Simulation summary

- ZrBi$_{2}$SrO$_{6}$ in R3, 6 GPa: AM05 volume 14.7 Å³ per atom
- NiSrSi$_{2}$ in C2/m: DFT (r2SCAN) volume 18.9 Å³ per atom
- BaAgSn in C2: hybrid DFT (HSE06) volume 30.3 Å³ per atom
- AuCsO in Cmcm: DFT (r2SCAN) volume 30.8 Å³ per atom [experiment: AuCsO (I4/mmm): volume = 26.54 Å³/atom (diffraction)]
- HfH2Se2 in C2/m: r²SCAN+D3(BJ) volume 21.2 Å³ per atom
- InB3N4 in P-43m: PET-OMat-S (machine-learned potential) volume 8.2 Å³ per atom
- Na3Ba3P2Sb in P-62m: r²SCAN+D4 volume 30.2 Å³ per atom
- yttrium oxytelluride in I4/mmm, biaxial ε$_{∥}$ = +0.8%, (110) plane: PET-OMAD-S (machine-learned potential) volume 18.6 Å³ per atom
- AlLaSeS in Pm: PET-OMat-S+D3(BJ) (machine-learned potential) volume 23.0 Å³ per atom
- tungsten carbide in Cmcm: PET-MAD-S 1.6 (machine-learned potential) volume 11.3 Å³ per atom [experiment: WC (P-6m2): volume = 10.38 Å³/atom (300 K, diffraction)]
- Ca2Mn2Rh2As3P in C2: DFT (r2SCAN) volume 17.0 Å³ per atom
- rubidium tellurite in P321, biaxial ε$_{∥}$ = +1.5%, (0001) plane: DFT (r2SCAN) volume 23.5 Å³ per atom [experiment: unstrained Rb2TeO3 (C2/m): volume = 22.73 Å³/atom (diffraction)]
- GeIBr$_{2}$ in C2/m, 4 GPa: r²SCAN+D3(BJ) volume 30.2 Å³ per atom
- AuZn₂AlTe₄ in I-42m: DFT (r2SCAN) volume 29.3 Å³ per atom
- 1T-TiSe2 in P-3m1, -1.2% uniaxial strain along [1-100]: rVV10 volume 22.3 Å³ per atom [experiment: unstrained TiSe2 (P-3m1): volume = 21.80 Å³/atom (diffraction)]
- Zn$_{4}$HgTe$_{5}$ in R3m: DFT (LDA) volume 29.2 Å³ per atom